Simulation summary

| Formula | Space group | Case | Theory | Remark | Result | experimental value |
|---|---|---|---|---|---|---|
| PbSrGeO₄ | #19 | - | DFT (r2SCAN) | - | D_calc 6.54 g/cm^3; decomposition energy ΔE_d (compound minus competing phases) -17 meV atom⁻¹; atomization energy per atom 5.01 eV/atom | - |
| GdCs₅S₄ | #137 | - | DFT-PBE | - | D_calc 3.54 g/cm^3; decomposition energy ΔE_d (compound minus competing phases) 77 meV atom⁻¹; atomization energy per atom 3.23 eV/atom | - |
| ZnNa₂GeO₄ | #82 | - | r²SCAN+rVV10 | - | enthalpy of formation -1.91 eV/atom | - |
| Pd₂BaSi₂ | #139 | - | DFT-PBE | - | enthalpy of formation -0.66 eV/atom | - |
| GeSbI₂ | #164 | - | hybrid DFT (HSE06) | - | theoretical smallest direct gap 0.90 eV | - |
| Co₄La₄O₁₁ | #6 | - | DFT (r2SCAN) | - | D_calc 7.09 g/cm^3; decomposition energy ΔE_d (compound minus competing phases) 55 meV atom⁻¹; atomization energy per atom 5.98 eV/atom | - |
| SnLa | #123 | - | DFT-PBE | - | enthalpy of formation -0.73 eV/atom | - |
| MnNi₃CuO₅ | #8 | - | r²SCAN+U | - | average volume per atom 9.7 Å³ per atom | - |
| SnFeBa₂O₆ | #107 | pair: Fe Sn | a learned potential, in random cells that it relaxed and DFT didn't | - | ordering energy from a machine-learning potential, with cells relaxed by the potential rather than by DFT -14 meV atom⁻¹ | - |
| lithium orthothiosilicate | #137 | - | DFT-PBEsol | - | enthalpy of formation -1.20 eV/atom | - |
| Sc₇BCl₁₂ | #148 | - | DFT-PBE | - | D_calc 2.75 g/cm^3; decomposition energy ΔE_d (compound minus competing phases) -9 meV atom⁻¹; atomization energy per atom 4.50 eV/atom; DOS at the Fermi level 0.59 per eV per atom | - |
| RbCo2O4 | P21/m | - | DFT (r2SCAN) | - | D_calc 4.95 g/cm^3; decomposition energy ΔE_d (compound minus competing phases) -56 meV atom⁻¹; atomization energy per atom 4.53 eV/atom; DOS at the Fermi level 0.25 per eV per atom | - |
| BeMnBaP₂ | #131 | - | DFT (r2SCAN) | - | theoretical smallest direct gap 0.36 eV | - |
| RhThGe | #63 | - | DFT (r2SCAN) | - | D_calc 10.57 g/cm^3; DOS at the Fermi level 0.779 per eV per atom | - |
| BiIn₂Au₂ | #194 | - | DFT (r2SCAN) | - | average volume per atom 24.7 Å³ per atom | - |
| ZrTe5 | Cmcm | - | r²SCAN+rVV10 | - | enthalpy of formation -0.57 eV/atom | - |
| LiNaTeO₄ | #10 | - | r²SCAN+rVV10 | - | enthalpy of formation -1.61 eV/atom | - |
| LiSbB₂O₆ | #176 | - | DFT (r2SCAN) | - | enthalpy of formation -2.18 eV/atom | - |
| CrRbO₂ | #166 | - | DFT (r2SCAN) | - | B 126 GPa; modulus of elasticity in shear 78 GPa; elastic modulus (E) 194 GPa | - |
| potassium hexachlorohafnate | #162 | - | HSEsol | - | average volume per atom 30.8 Å³ per atom | - |
| AlPrSi | #109 | - | DFT-PBE | - | average volume per atom 22.1 Å³ per atom | - |
| AlPdLu | #189 | - | DFT (r2SCAN) | - | enthalpy of formation -0.90 eV/atom | - |
| TcZnCu₂O₆ | #2 | - | DFT (r2SCAN) | - | enthalpy of formation -1.12 eV/atom | - |
| GdRu3B2 | P6/mmm | - | DFT-PBE | - | average volume per atom 13.3 Å³ per atom | volume = 13.17 Å³/atom (diffraction) |
| vanadium tetrafluoride | #43 | - | r²SCAN+U+rVV10 | - | largest atom-resolved magnetic moment 0.75 Bohr magnetons; magnetization 0.20 T; energy advantage of parallel spin alignment over the best alternative arrangement 3 meV per magnetic atom | - |
| GaZnLa | #194 | - | DFT (r2SCAN) | - | B_0 66 GPa | - |
| RbCsCl₂ | #166 | - | r²SCAN+rVV10 | - | average volume per atom 38.1 Å³ per atom | - |
| Os₂NiRe | #63 | - | DFT (r2SCAN) | - | enthalpy of formation 0.01 eV/atom | - |
| Nb₃CeO₉ | #65 | - | DFT (r2SCAN) | the magnetic order is undecided | total magnetic moment per atom 0.00 μB/atom | - |
| TiCu₄S₄ | #121 | - | DFT (r2SCAN) | - | B_0 74 GPa | - |
| Ge₃Mo₄S₁₁ | #143 | - | r²SCAN+rVV10 | - | D_calc 4.14 g/cm^3; decomposition energy ΔE_d (compound minus competing phases) 61 meV atom⁻¹; atomization energy per atom 4.59 eV/atom | - |
| LiFe3O5 | P1 | - | hybrid DFT (HSE06) | - | theoretical smallest direct gap 4.00 eV | - |